When the potassium ruthenium fluoride KRuF6 (#166) is calculated with r²SCAN, the mean atomic volume is 14.9 Å³/atom.

When the cesium neodymium selenide CsNd3Se4 (#194) is calculated with r²SCAN+rVV10, the mean atomic volume is 29.9 Å³/atom.

Measurements on Li2PdO2 (Immm) find a volume of 10.41 Å³/atom (diffraction). When Li2PdO2 (Immm) is calculated with HSE06, the mean atomic volume is 10.3 Å³/atom.

When the palladium chromium oxide PdCr2O6 (#136) is calculated with r²SCAN+U, the mean atomic volume is 9.8 Å³/atom.

We ran r²SCAN+D4 on the bismuth telluride Bi2Te (#164) and found that its mean atomic volume is 35.4 Å³/atom.

We ran r²SCAN on the lanthanum telluride La2Te (#62) and found that its mean atomic volume is 36.0 Å³/atom.

Measurements on Ag3Sn (Pmmn) find a volume of 18.49 Å³/atom (diffraction). We ran r²SCAN on intermetallic Ag3Sn (#139) and found that its mean atomic volume is 18.9 Å³/atom.

We ran r²SCAN on the cesium thallium calcium oxide CsTlCaO3 (#63) and found that its mean atomic volume is 21.3 Å³/atom.

We ran r²SCAN+rVV10 on CsCd4P3 (P4/mmm) and found that its mean atomic volume is 25.6 Å³/atom.

We ran r²SCAN+rVV10 on GeO8Sn3 (#71) and found that its mean atomic volume is 11.3 Å³/atom.

Experiment gives Bi2Nb2O9Sr (Cmc21) a volume of 13.53 Å³/atom (diffraction). We ran HSE06 on ferroelectric Bi2Nb2O9Sr and found that its mean atomic volume is 14.0 Å³/atom.

When Ca2CdSe3 (Cc) is calculated with r²SCAN+rVV10, the mean atomic volume is 32.6 Å³/atom.